{"compound": "rock-salt LiBr", "method": "hybrid DFT (HSE06)", "calculated bandgap energy [eV]": 6.21, "experiment": "band gap 7.6 eV"}
{"compound": "(11-20)-oriented rhombohedral Mn2Co2Si surface", "space_group": "R-3m", "method": "DFT (r2SCAN)", "WF [eV]": 4.57}
{"compound": "cubic Fe3Ni", "space_group": "Pm-3n", "method": "DFT (r2SCAN)", "site magnetic moment (max.) [μ_B]": 2.88, "magnetisation μ0M [T]": 2.28, "unsigned degree of spin polarisation at EF [%]": 66, "energetic preference for ferromagnetism over the lowest-lying alternative ordering [meV per magnetic atom]": 215}
{"compound": "(10-10)-oriented hexagonal U2IrZn3 surface", "space_group": "P63/mmc", "method": "DFT (r2SCAN)", "surface energy σ [J/m²]": 1.45}
{"compound": "Cd2Ru2O7", "space_group": "Fd-3m", "system": "(211) surface", "method": "DFT (r2SCAN)", "surface energy σ [J/m²]": 1.42}
{"compound": "monoclinic Ga2ZrO3", "space_group": "P21/c", "method": "DFT (r2SCAN)", "formation energy from the elements [eV/atom]": -2.41}
{"compound": "Mn5GeO12", "space_group": "Cmmm", "method": "r2SCAN+U", "cell volume per atom [Å3/atom]": 9.3}
{"compound": "tetragonal VMn4H5", "space_group": "I4/m", "method": "DFT (r2SCAN)", "cell volume per atom [Å3/atom]": 7.6}
{"compound": "Bi2MnSnS6", "space_group": "P21/c", "method": "r2SCAN+rVV10", "density [g/cc]": 5.67, "energy above the convex hull of competing phases [meV atom⁻¹]": 20, "cohesive energy per atom [eV/atom]": 3.63}
{"compound": "orthorhombic Y2TiO5", "method": "r2SCAN+rVV10", "calculated smallest direct gap [eV]": 4.03}
{"compound": "tetragonal TlBiO4", "space_group": "I41md", "method": "DFT (r2SCAN)", "magnetization M [μB per atom]": 0.00}
{"compound": "tetragonal Fe3IrCd", "space_group": "P4/mmm", "method": "DFT (r2SCAN)", "site magnetic moment (max.) [μ_B]": 3.09, "unsigned degree of spin polarisation at EF [%]": 32, "energetic preference for ferromagnetism over the lowest-lying alternative ordering [meV per magnetic atom]": 31}
{"compound": "trigonal Ge2O3(TeO3)", "space_group": "P31m", "method": "hybrid DFT (HSE06)", "calculated bandgap energy [eV]": 3.24}
{"compound": "tetragonal NiCoMoS4", "space_group": "P-4m2", "method": "r2SCAN+rVV10", "cell volume per atom [Å3/atom]": 15.4}
{"compound": "triclinic Ca3IrO5", "space_group": "P-1", "method": "DFT (r2SCAN)", "density [g/cc]": 5.54, "energy above the convex hull of competing phases [meV atom⁻¹]": 65, "cohesive energy per atom [eV/atom]": 5.49}
{"compound": "triclinic HfSbPS6", "space_group": "P-1", "method": "r2SCAN+rVV10", "density [g/cc]": 4.02, "energy above the convex hull of competing phases [meV atom⁻¹]": 48, "cohesive energy per atom [eV/atom]": 4.26}
{"compound": "triclinic Y2Si5", "space_group": "P1", "method": "DFT (r2SCAN)", "density [g/cc]": 3.75, "energy above the convex hull of competing phases [meV atom⁻¹]": 49, "cohesive energy per atom [eV/atom]": 5.01, "density of states at the Fermi level [per eV per atom]": 0.28}
{"compound": "(3 3 1)-oriented Heusler Co2FeGa surface", "method": "DFT (r2SCAN)", "WF [eV]": 4.39}
{"compound": "cubic Ti3Mn2CuO", "space_group": "Fd-3m", "method": "DFT (r2SCAN)", "B0 [GPa]": 136}
{"compound": "cubic Pt2CuBe", "space_group": "Fm-3m", "method": "DFT (PBEsol)", "formation energy from the elements [eV/atom]": -0.40}
{"compound": "Au2O", "space_group": "Pn-3m", "system": "no spin", "method": "DFT (r2SCAN)", "formation energy from the elements [eV/atom]": 0.06}
{"compound": "monoclinic Fe2VS4", "space_group": "C2", "method": "r2SCAN+rVV10", "formation energy from the elements [eV/atom]": -0.73}
{"compound": "HfNbCu2", "space_group": "P4mm", "method": "DFT (r2SCAN)", "density [g/cc]": 10.44, "energy above the convex hull of competing phases [meV atom⁻¹]": 122, "cohesive energy per atom [eV/atom]": 5.16, "density of states at the Fermi level [per eV per atom]": 0.38}
{"compound": "orthorhombic InWN3", "space_group": "Pbca", "method": "DFT (r2SCAN)", "density [g/cc]": 8.09, "energy above the convex hull of competing phases [meV atom⁻¹]": 90, "cohesive energy per atom [eV/atom]": 5.18}
{"compound": "tetragonal FeO", "space_group": "P42/mmc", "method": "a study of an altermagnet's splitting in HSE06 (with r2SCAN+U's k-mesh correction)", "remark": "from a coarse k-mesh", "average altermagnetic splitting ⟨ΔE⟩ from HSE06 [eV]": 0.904}
{"compound": "monoclinic ScSbN", "space_group": "C2/m", "system": "no spin", "method": "r2SCAN+rVV10", "cell volume per atom [Å3/atom]": 18.4}
{"compound": "La7B", "space_group": "Cmcm", "method": "DFT (r2SCAN)", "remark": "the magnetic order is undecided", "site magnetic moment (max.) [μ_B]": 0.47, "magnetisation μ0M [T]": 0.03, "unsigned degree of spin polarisation at EF [%]": 3}
{"compound": "Au4(Se2)2(S2O6)Se2", "space_group": "P-1", "method": "r2SCAN+rVV10", "cell volume per atom [Å3/atom]": 20.8}
{"compound": "tetragonal CsLiCl2", "space_group": "P4/nmm", "method": "r2SCAN0", "formation energy from the elements [eV/atom]": -2.20}
{"compound": "triclinic GaReI6", "space_group": "P-1", "method": "r2SCAN+rVV10", "formation energy from the elements [eV/atom]": -0.19}
{"compound": "In3AsS6", "space_group": "P-1", "method": "r2SCAN+rVV10", "cell volume per atom [Å3/atom]": 22.2}
{"compound": "(2 1 0)-oriented orthorhombic SnGe surface", "space_group": "Pnnm", "method": "DFT (r2SCAN)", "WF [eV]": 4.58}